DFT results

DFT (PBEsol) run on tetragonal rutile tin dioxide finished: energy of formation = -1.73 eV/atom; vs measured: formation enthalpy = -577.6 kJ/mol (tetragonal, 298.15 K)
DFT (PBE) run on Al3Na5F14 (P4/mnc) finished: energy of formation = -3.23 eV/atom; vs measured: formation enthalpy = -7580 kJ/mol (298 K, thermochemical tables)